Calculated properties

| Formula | Symmetry | System | measured | Method | Remark | Result |
|---|---|---|---|---|---|---|
| cuprostibite (dicopper antimonide) | - | - | formation enthalpy -11.7 kJ/mol (298 K) | OFR2 | - | ΔHf 0.03 eV atom⁻¹ |
| EuThF6 | Cmme | - | - | r2SCAN with spin–orbit coupling | - | Eu orbital magnetic moment (spin quantization axis along b) -0.005 μ_B; Eu orbital moment for magnetization along the c axis -0.003 μ_B |
| Pnma Ni2Si(100) on Pm-3m K3AuO(100) | - | - | - | r2SCAN+rVV10 | - | shortest interfacial contact distance 1.67 Å; interface dipole potential 2.87 eV |
| CaFe2B6 | Immm, #71 | - | - | r2SCAN with spin–orbit coupling | - | Fe orbital magnetic moment (spin quantization axis along [0 −0.69 1]) 0.016 μ_B; orbital contribution to the Fe magnetic moment with spins oriented along the a axis 0.024 μ_B |
| Li2IrO3 (lithium iridate) | C2/c, #15 | - | Li2IrO3 (C2/m): band gap 0.34 eV (optical conductivity onset) | HSE06 | - | calculated minimum vertical gap between the valence and conduction bands 1.73 eV; calculated band gap including spin-orbit coupling 1.55 eV; calculated lowest direct energy gap with spin–orbit effects 1.58 eV |
| Al2MoO6 | P42/mnm, #136 | Nb substituting for Mo, growth conditions most conducive to defect formation | - | r2SCAN with HSE06 band edges | - | midgap formation energy 0.82 eV |
| Sr7Hf(BO3)6 | R-3, #148 | Nb substituting for Hf, growth conditions most conducive to defect formation | - | r2SCAN with HSE06 band edges | - | charge-state +1 formation energy (EF at the VB maximum) -3.01 eV; charge-state 0 formation energy (EF at the VB maximum) 0.50 eV; charge-state -1 formation energy (EF at the VB maximum) 4.92 eV; charge-state -2 formation energy (EF at the VB maximum) 10.16 eV; charge-state -3 formation energy (EF at the VB maximum) 17.07 eV |
| Ce2SnAt2 | R-3m | - | - | r2SCAN+rVV10 shifted to the HSE06 gap | - | calculated absorption onset energy minus bandgap 0.07 eV; limiting efficiency of a 0.5-micrometre-thick solar cell based on the direct absorption spectrum 14.4 % |
| BaAuGa | P213 | - | - | r2SCAN | - | magnitude of the Au quadrupole coupling constant 521 MHz; highest Au NQR frequency 261 MHz |
| La6RuIr2Pt | R3, #146 | - | - | r2SCAN | - | platinum electric field gradient (Vzz) -13.7 ×10²¹ V/m²; Pt quadrupolar asymmetry parameter ηQ 0.00 |
| Zr6VTe2 | P-62m, #189 | - | - | r2SCAN | With all its spins parallel, the crystal lies 47 meV per spin above this order in r2SCAN, which is far less than in the model. So its spins don't follow the model, and none of these values can be relied on | Néel transition temperature 289 K; mean-field transition temperature TMF 394 K; Curie-Weiss temperature θCW -365 K; spin-wave bandwidth 127 meV |
| AgHg2GaF8 | C2/m, #12 | - | - | r2SCAN | - | mercury electric field gradient (Vzz) -18.2 ×10²¹ V/m²; Hg quadrupolar asymmetry parameter ηQ 0.32; magnitude of the Hg quadrupole coupling constant 171 MHz; highest Hg NQR frequency 86.7 MHz |
| ZrTi4Ni2 | Cmmm, #65 | - | - | r2SCAN | - | number of electrons per f.u. not assigned to any atom 0.30 |
| Nb2Mn3Si | P63/mmc, #194 | - | - | r2SCAN with spin–orbit coupling | - | magnetic anisotropy constant K -0.13 MJ/m³; magnetocrystalline anisotropy (MCA) -0.022 meV per magnetic atom |
| NbO(AsO4) | P4/n, #85 | - | - | r2SCAN with HSE06 band edges | only lower bounds | EC − EF at the n-type dopability limit 0.38 eV |
| V2MoMn | P4/mmm, #123 | - | - | r2SCAN with spin–orbit coupling | - | Mn orbital moment for magnetization along the c axis 0.012 μ_B; orbital contribution to the Mn magnetic moment with spins oriented along the a axis 0.011 μ_B |
| SrP8N14 | Cmcm, #63 | hole transport | - | HSE06 with spin–orbit coupling | - | (S²σ/τ)_max at T = 300 K 5.1 ×10¹⁰ W/(m K² s); (S²σ/τ)_max at T = 600 K 7.7 ×10¹⁰ W/(m K² s); (S²σ/τ)_max at T = 900 K 8.7 ×10¹⁰ W/(m K² s) |
| Ca2Au2Zn3 | C2/m, #12 | - | - | r2SCAN | - | magnitude of the Au quadrupole coupling constant 244 MHz; highest Au NQR frequency 123 MHz |
| amorphous Si2N2O | - | C on N's site, mean over sites | - | HSE06 | this method missed its lab check in oxides; a learned potential made the glass | vertical charge transition level above the VBM, charge +2 to +1 1.74 eV; E_CBM − ε_vert(+2→+1) 2.98 eV; vertical charge transition level above the VBM, charge 0 to -1 3.07 eV; E_CBM − ε_vert(0→-1) 1.61 eV; vertical charge transition level above the VBM, charge -1 to 0 1.25 eV; E_CBM − ε_vert(-1→0) 3.43 eV |
| Ca4BiSe2 | Cmcm, #63 | - | - | HSE06 | - | calculated energy gap 0.69 eV |
| C9H14GdN3O10 | P-1 | - | - | r2SCAN with spin–orbit coupling | - | Gd orbital magnetic moment (spin quantization axis along [1 −0.02 −0.05]) 0.013 μ_B; Gd orbital magnetic moment (spin quantization axis along [−0.58 1 0.76]) 0.014 μ_B |
| K2Rh2NpS6 | C2/m, #12 | 237Np Mössbauer effect | - | r2SCAN | - | Np Mössbauer isomer shift with respect to NpAl2 -5 mm/s |
| MgCoIn4 | Pmma | - | - | r2SCAN with spin–orbit coupling | - | magnetic anisotropy constant K 0.033 MJ/m³; magnetocrystalline anisotropy (MCA) 0.026 meV per magnetic atom |
| Ti(0001) on TiSi-ended Ti5Si3(0001) (Mn5Si3 structure) | - | - | - | r2SCAN+rVV10 | - | Young contact angle θY 42 deg |